* FeCo2Pd [P4mm]: DFT (PBEsol) density of states within about 0.2 eV of the Fermi level 0.865 states/eV per atom, mean Fermi velocity 3.347 10⁵ m/s, spin polarisation near the Fermi level -61.59 %, largest spin moment on one atom 2.834 μB
* ordered In$_{0.5}$Al$_{0.5}$N [P3m1]: WC computed smallest direct gap 0.971 eV [experimental value: In0.5Al0.5N (alloy, wurtzite, P63mc): optical gap = 2.56 eV (film, sputtered on sapphire, degenerate n-type 10^20-10^21 cm-3, Burstein-Moss shifted)]
* FeCo3Ni3Ge [P4mm], -1.2% uniaxial strain along [100]: PET-OMat-S (machine-learned potential) volume 11.1 Å³/atom
* FeNi$_{2}$ZnAl$_{2}$ [Pm], uniaxially strained by +1% along [001]: PET-OMat-S (machine-learned potential) volume 12.0 Å³/atom
* MoReS4, sheet, +1.5% biaxial strain in its plane: DFT (PBEsol) density of states within about 0.2 eV of the Fermi level 0.546 states/eV per atom, energy relative to the unstrained cell 4.250 meV/atom, mean in-plane stress, positive in tension 1.555 N/m
* Ta$_{3}$AlC$_{2}$ [P6$_{3}$/mmc], +0.75% (10$\bar{1}$0) biaxial strain: SevenNet-0 (machine-learned potential) energy relative to the unstrained cell 1.350 meV/atom, mean in-plane stress, positive in tension 2.167 GPa
* ordered LiCl$_{0.25}$I$_{0.75}$ [P3m1]: DFT-LDA volume 26.8 Å³/atom
* Au$_{3}$Ge [Fm$\bar{3}$m], pressure: 15 GPa: revTPSS density of states within about 0.2 eV of the Fermi level 0.168 states/eV per atom, mean Fermi velocity 12.44 10⁵ m/s
* Eu$_{2}$IrIn$_{8}$ [P4/mmm]: PBE+U magnetic moment 0.00 μB/atom
* BiPO$_{4}$ [Cmcm]: r2SCAN meta-GGA lattice constant a 6.994 Å, lattice constant b 6.399 Å, lattice constant c 7.202 Å, density 6.263 g/cm³, mean distance to the nearest neighbour 1.681 Å [experimental value: BiPO4 (P21/m): density = 6.323 g/cm³]
* Ni2ReSn [Fm-3m]: DFT (PBEsol) density of states within about 0.2 eV of the Fermi level 1.117 states/eV per atom, mean Fermi velocity 2.211 10⁵ m/s, spin polarisation near the Fermi level -12.90 %, largest spin moment on one atom 0.691 μB
* ordered In$_{0.5}$Al$_{0.5}$As$_{0.75}$P$_{0.25}$ [P1]: PBEsol+D3(BJ) (remark: doubtful: it includes the strain energy of another functional's geometry) energy relative to the Fmm2 order 0.885 meV/atom
* GdGaBi$_{2}$ [I$\bar{4}$2d]: PBE+U lattice constant a 4.498 Å, lattice constant c 45.15 Å
* ordered InGa$_{0.5}$Al$_{0.5}$O$_{3}$ [P$\bar{6}$m2]: DFT-LDA volume 11.1 Å³/atom
* orthorhombic tridymite (SiO$_{2}$) [C222$_{1}$], +1% (001) biaxial strain: non-SCC DFTB (tight binding) volume 14.2 Å³/atom [experimental value: unstrained SiO2 (C2221): volume = 15.08 Å³/atom (diffraction)]
* CuAu-I Ga$_{0.5}$Al$_{0.5}$As, (001) biaxial strain, ε$_{∥}$ = -1.5%, ε$_{⊥}$ = 0: DFT-LDA hole mass (harmonic mean over directions) 0.170 m_e, energy relative to the unstrained cell 5.479 meV/atom, mean in-plane stress, positive in tension -2.729 GPa
* CsBa2PCl2 [P-6m2]: RPBE electron effective mass 0.58 m_e
* CoAsP [P21], -1.2% biaxial strain in the (001) plane: DFT (PBE) computed smallest direct gap 0.437 eV
* Sr$_{2}$ZrSnO$_{6}$ [Pmm2]: MACE-MPA-0 (machine-learned potential) lowest optical phonon at the zone centre (negative if imaginary) 11.80 cm⁻¹
* SrCaAsBr [Pmm2], lattice parameters set to SrCaAsI values: DFT (PBEsol) computed band gap 0.58 eV
* ordered In$_{0.5}$Ga$_{0.5}$S$_{0.5}$Se$_{0.5}$, sheet, in-plane strain: -1.5%, biaxial: DFT (PBE) energy relative to the unstrained cell 4.081 meV/atom, mean in-plane stress, positive in tension -1.242 N/m
* Bi2Se3, sheet: r2SCAN meta-GGA ionization potential 6.26 eV
* AlN, uniaxially strained by -3% along [11$\bar{2}$0]: PBE+D3(BJ) (remark: doubtful: it includes the strain energy of another functional's geometry) energy relative to the unstrained cell 6.339 meV/atom
* ordered Mg$_{0.4}$Cd$_{0.4}$Hg$_{0.2}$Te [R3m]: PET-MAD-S 1.6 (machine-learned potential) bulk modulus 37 GPa